First-principles data

Crystal  Symmetry  Case  lab value  Functional  Remark  Result
ordered In0.5Ga0.5Sb  F-43m, No. 216  -  -  DFT (PBE)  doubtful: it includes the strain energy of another functional's geometry  energy per atom referenced to the P-4m2 atomic arrangement 5.220 meV per atom
Mg3Cu3S5Se  P3m1, No. 156  -  -  DFT (r2SCAN)  -  calculated density 3.394 g/cm^3; mean nearest-neighbor separation 2.325 angstrom; unit cell dimension a 3.850 angstrom; c 19.16 angstrom; average Cu-site bond length (4 nearest neighbors) 2.321 angstrom
Hf2TiTaSi4  Pmmm, No. 47  pressure: 12 GPa  -  RPBE  -  density of states within about 0.2 eV of the Fermi energy 0.473 states/eV per atom
CsCl-type CsBr  Pm-3m  -  bulk modulus = 15.6 GPa (adiabatic)  DFT (r2SCAN)  -  B0 16 GPa
BiSbO4  Cmmm  +1.6% uniaxial strain along [010]  -  TPSS  -  E(ε) − E(0) 2.347 meV per atom; uniaxial stress (tension positive) 3.333 GPa
RbCaBr2I  Pmma, No. 51  -  -  AM05  doubtful  reciprocal of the direction-averaged inverse hole effective mass 1.019 m_e
h-BN  P63/mmc  +2% uniaxial strain along [11-20]  unstrained BN (hexagonal, P63/mmc): band gap = 5.96 eV (indirect)  HSE06@PBE  -  calculated band gap 4.74 eV
BiInS3  -  free-standing 2D crystal  -  PBE+D3(BJ)  -  calculated lowest direct bandgap 1.851 eV
Au3CuSn4  P2/m, No. 10  -1% uniaxial deformation along [001]  -  DFT (r2SCAN)  -  longest Sn–neighbour distance in the first coordination sphere 2.973 angstrom; strain averaged over the two transverse directions 0.365 %
ordered Ba0.5Sr0.5ZrO3  Imm2, No. 44  biaxial ε∥ = -2%, (010) plane  -  SevenNet-l3i5+D3(BJ) (machine-learned potential)  -  E(ε) − E(0) 12.93 meV per atom; mean in-plane stress (negative in compression) -7.289 GPa
ordered AgMg0.5Hg0.5AsS3  P1, No. 1  -0.75% uniaxial deformation along [100]  -  HSE06+D3(BJ)  -  calculated lowest direct bandgap 2.554 eV
InGaAlAs3  P3m1, No. 156  -  -  SevenNet-l3i5 (machine-learned potential)  without LO-TO splitting  ω_max(Γ) 317 cm^-1
ordered PbS0.25Te0.75  Pm, No. 6  -  -  B3PW91  -  calculated band gap 1.24 eV
PtPdTe2S2  Pm, No. 6  biaxial ε∥ = +1.6%, (001) plane  -  rev-vdW-DF2  -  density of states within about 0.2 eV of the Fermi energy 0.372 states/eV per atom; E(ε) − E(0) 3.423 meV per atom; mean in-plane stress (negative in compression) 1.672 GPa
Ge3C  P63mc  -  -  PBE+D2  doubtful: it includes the strain energy of another functional's geometry  formation energy 0.52 eV per atom
Zr2TiS3Se3  -  sheet  -  hybrid DFT (HSE06)  doubtful  IP 6.17 eV
HfGeSi4N8  R3m  -  -  PET-MAD-S 1.6 (machine-learned potential)  -  lowest zone-center optical phonon frequency (negative if imaginary) 128.4 cm^-1
AlB3N4  C2/m, No. 12  pressure: 2 GPa  -  GFN1-xTB (tight binding)  doubtful: it relaxed to a cell whose proportions differ from the given one's by over 8%  mean atomic volume 10.0 Å3/atom
ScSbO4  Cmmm, No. 65  strained +3.6% in shear between [001] and [010]  -  mBJ  doubtful: the differences between the cells may be largely numerical noise or rounding  electron effective mass m* 0.43 m_e
Ba2SO  P4/mmm, No. 123  -  -  vdW-DF-C09  -  calculated band gap 1.59 eV
boron antimonide  -  free-standing 2D crystal  -  r2SCAN+D3(BJ)  -  IP 4.65 eV
ordered Ba0.5Sr0.5RuO3  Amm2, No. 38  -  -  DFT (PBEsol)  -  formation energy -1.78 eV per atom
InGaO3  R32, No. 155  -  InGaO3 (P63/mmc): volume = 11.42 Å³/atom (diffraction)  r2SCAN+D3(BJ)-ATM  -  mean atomic volume 11.1 Å3/atom
Li2NiW2O8  P-1, No. 2  biaxial ε∥ = +2%, (010) plane  unstrained Li2NiW2O8 (P-1): volume = 10.34 Å³/atom (diffraction)  DFT (PBE)  -  mean atomic volume 10.9 Å3/atom